orthorhombic ZnCdSeTe (space group No. 25)
functional: GGA-PBEsol
remark: without LO-TO splitting
highest optical phonon frequency at Γ: 184 cm⁻¹

cubic intermetallic RuPtAgTi (space group No. 216)
functional: PET-OMAD-S (machine-learned potential)
remark: without LO-TO splitting
highest optical phonon frequency at Γ: 201 cm⁻¹

InGaBAs3 (space group Imm2)
functional: GGA-PBEsol
remark: without LO-TO splitting
highest optical phonon frequency at Γ: 550 cm⁻¹

trigonal intermetallic CaMg2Bi2 (space group No. 164)
functional: PET-OMAD-S (machine-learned potential)
remark: without LO-TO splitting
highest optical phonon frequency at Γ: 231 cm⁻¹

trigonal CaGaSiH (space group No. 156)
functional: PET-OMAD-S (machine-learned potential)
remark: without LO-TO splitting
highest optical phonon frequency at Γ: 1137 cm⁻¹

rock-salt LiCl (space group Fm-3m)
functional: GGA-PBEsol
remark: without LO-TO splitting
highest optical phonon frequency at Γ: 207 cm⁻¹
experiment: LiCl (Fm-3m): highest zone-centre phonon = 201 cm⁻¹ (film, far-infrared transmission)

cubic intermetallic TiRuIrAl (space group No. 216)
functional: DFT-LDA
remark: without LO-TO splitting
highest optical phonon frequency at Γ: 334 cm⁻¹

vacancy-ordered double perovskite Cs2TeI6
functional: GGA-PBEsol
remark: without LO-TO splitting
highest optical phonon frequency at Γ: 163 cm⁻¹

zinc blende SiC, pressure: 2 GPa
functional: PET-OMAD-S (machine-learned potential)
remark: without LO-TO splitting
highest optical phonon frequency at Γ: 789 cm⁻¹
experiment: SiC (3C (zinc blende), F-43m) at ambient pressure: highest zone-centre phonon = 797.5 cm⁻¹ (292 K, FTIR reflectance)

hcp Hf (space group No. 194), shear strain of +1.5% between the [0001] and [11-20] directions
functional: GGA-PBEsol
remark: without LO-TO splitting
highest optical phonon frequency at Γ: 106 cm⁻¹

hcp Re (space group P63/mmc)
functional: r2SCAN meta-GGA
remark: without LO-TO splitting
highest optical phonon frequency at Γ: 116 cm⁻¹

Cu2O (space group Pn-3m), +0.5% uniaxial strain along [001]
functional: GGA-PBEsol
remark: without LO-TO splitting
highest optical phonon frequency at Γ: 656 cm⁻¹
experiment: unstrained Cu2O (cuprite, Pn-3m): highest zone-centre phonon = 605 cm⁻¹ (single crystal, infrared reflectance with Kramers-Kronig transformation)

B4 ZnO
functional: PET-OMAD-S (machine-learned potential)
remark: without LO-TO splitting
highest optical phonon frequency at Γ: 524 cm⁻¹
experiment: highest zone-centre phonon = 551.7 cm⁻¹ (single crystal, 10 K, inelastic neutron scattering)

hcp Sc, under uniaxial strain of -3% in the [0001] direction
functional: PET-OMAD-S (machine-learned potential)
remark: without LO-TO splitting
highest optical phonon frequency at Γ: 229 cm⁻¹
experiment: unstrained Sc (P63/mmc): highest zone-centre phonon = 230.5 cm⁻¹ (inelastic neutron scattering)

tetragonal BGaP2 (space group No. 115)
functional: PET-OMAD-S (machine-learned potential)
remark: without LO-TO splitting
highest optical phonon frequency at Γ: 663 cm⁻¹

InAlP2 (space group P-4m2)
functional: GGA-PBEsol
remark: without LO-TO splitting
highest optical phonon frequency at Γ: 413 cm⁻¹

sellaite (MgF2)
functional: GGA-PBEsol
remark: without LO-TO splitting
highest optical phonon frequency at Γ: 507 cm⁻¹
experiment: highest zone-centre phonon = 515 cm⁻¹ (polarized Raman scattering at room temperature)

rock salt TaC (space group No. 225), biaxial ε_∥ = +1.6%, (001) plane
functional: DFT-LDA
remark: without LO-TO splitting
highest optical phonon frequency at Γ: 590 cm⁻¹

tetragonal intermetallic Pt2CuIn (space group No. 123), with the lattice vectors of Pt2CuAl
functional: GGA-PBEsol
remark: without LO-TO splitting
highest optical phonon frequency at Γ: 257 cm⁻¹

trigonal ordered Mg0.5Zn0.5Se (space group No. 156)
functional: GGA-PBEsol
remark: without LO-TO splitting
highest optical phonon frequency at Γ: 292 cm⁻¹

tetragonal Nb2Si2C3 (space group No. 139)
functional: GGA-PBEsol
remark: without LO-TO splitting
highest optical phonon frequency at Γ: 727 cm⁻¹

HfTiSi (space group R3m)
functional: PET-OMat-S (machine-learned potential)
remark: without LO-TO splitting
highest optical phonon frequency at Γ: 398 cm⁻¹

hexagonal intermetallic CuAl (space group No. 187)
functional: optB88-vdW
remark: without LO-TO splitting
highest optical phonon frequency at Γ: 284 cm⁻¹

rhombohedral zirconium tantalum germanide ZrTaGe2 (space group No. 166)
functional: GGA-PBE
remark: without LO-TO splitting
highest optical phonon frequency at Γ: 245 cm⁻¹

cubic intermetallic ScCuSn (space group No. 216)
functional: GGA-PBEsol
remark: without LO-TO splitting
highest optical phonon frequency at Γ: 231 cm⁻¹

half-Heusler TiCoSb (space group No. 216), pressure: 4 GPa
functional: PET-OMAD-S (machine-learned potential)
remark: without LO-TO splitting
highest optical phonon frequency at Γ: 262 cm⁻¹
experiment: TiCoSb (half-Heusler, F-43m) at ambient pressure: highest zone-centre phonon = 264 cm⁻¹ (300 K, Raman spectroscopy)

tetragonal intermetallic Hf2CuAl (space group No. 123)
functional: PET-OMat-S (machine-learned potential)
remark: without LO-TO splitting
highest optical phonon frequency at Γ: 283 cm⁻¹

GePdSi (space group P4/nmm)
functional: MACE-MPA-0 (machine-learned potential)
remark: without LO-TO splitting
highest optical phonon frequency at Γ: 359 cm⁻¹

L12 ScPt3 (space group Pm-3m)
functional: DFT-LDA
remark: without LO-TO splitting
highest optical phonon frequency at Γ: 238 cm⁻¹

tetragonal iridium oxide IrO2 (space group No. 136)
functional: GGA-PBEsol
remark: without LO-TO splitting
highest optical phonon frequency at Γ: 750 cm⁻¹
experiment: highest zone-centre phonon = 752 cm⁻¹ (rutile, Raman scattering)

cubic Cs2GeCl6 (space group No. 225)
functional: GGA-PBEsol
remark: without LO-TO splitting
highest optical phonon frequency at Γ: 295 cm⁻¹

NiAs-type ScTe, under uniaxial strain of -1.2% in the [0001] direction
functional: MACE-MPA-0 (machine-learned potential)
remark: without LO-TO splitting
highest optical phonon frequency at Γ: 184 cm⁻¹